PBE run on AuIn2 in Fm-3m, (110) surface, 9.5 Å film finished: specific surface energy = 0.51 J m-2
vdW-DF-cx run on SnGeSi (112̄0) surface in P3m1, H-capped slab of thickness 4.2 Å finished: electron affinity χ = 2.92 eV
PBEsol run on alpha-Al₂O₃ (0001) surface in R3̄c, slab thickness = 4.4 Å (remark: doubtful: it includes the strain energy of another functional's geometry) finished: specific surface energy = 1.88 J m-2; vs lab value: Al2O3 (R-3c): mean surface energy = 1 J/m² (from equilibrium with liquid nickel, sessile drop)
RPBE run on FeCo₂Ni₂ in C2/m finished: calculated E_gap = 0.00 eV
EAM (force field) run on TiCuAl₃ in P3m1 finished: min. optical phonon freq. at Γ (imag. as negative) = 90.50 cm^-1
PBE run on MoP in Amm2, under +2% of biaxial strain in the (10-10) plane finished: length of lattice vector a = 3.259 Å, b-axis lattice constant = 3.306 Å, c-axis lattice parameter = 5.530 Å
PBE run on CoNi₂Si₆ in I4/mmm finished: atomic volume = 13.1 Å³ per atom
PBEsol+D3(BJ) run on Mg₂SSe (112̄0) surface in R3m, slab thickness = 6.2 Å finished: VBM depth below vacuum = 5.84 eV
PBE run on Ti₂TaNbRu₄ in P4/mmm, neutral ruthenium-on-tantalum antisite (RuTa), 32-atom supercell finished: mean density of states in a window of roughly ±0.4 eV centred on EF = 0.785 states/eV per atom
PBE+D3(BJ)+SOC run on 4H-SnS2 in P63mc finished: calculated largest gap near EF = 1.077 eV, calculated HOMO-LUMO energy gap ΔEHL = 1.077 eV; vs lab value: band gap = 2.22 eV (4-layer polytype, optical absorption)
LDA run on Ba₂F₂BrCl in P4mm finished: calculated largest gap near EF = 4.845 eV, calculated HOMO-LUMO energy gap ΔEHL = 4.845 eV
PBE+D3(BJ) run on TaSnS2Se2 in Pm, sheet, 1 layer finished: energy of cleavage = 0.41 J m-2
PBE run on SnGeSb₂ (112̄0) surface in R3m, slab thickness = 9.7 Å finished: specific surface energy = 0.30 J m-2
optB88-vdW run on CoAl in R3̄m, gallium on the cobalt site (GaCo), site fraction 1/16 finished: mean density of states in a window of roughly ±0.4 eV centred on EF = 0.891 states/eV per atom, spin polarization P close to the Fermi level = -18.77 %, total spin magnetic moment of the cell = 6.27 μ_B, highest spin magnetic moment among all atomic sites = 0.564 μ_B
rev-vdW-DF2 run on TaW₃S₆Te₂ in P3m1, antimony on the tellurium site (SbTe) (next to 3 W), Sb doping level: 12.5% finished: length of lattice vector a = 3.255 Å, c-axis lattice parameter = 25.80 Å, ⟨d⟩ from the doped site to its 3 NNs = 2.797 Å, ΔV/V (per-atom volumes) = -0.557 %
PBEsol run on C in Ia-3, (001) surface, 8.9 Å film, hydrogen-capped finished: VBM depth below vacuum = 3.40 eV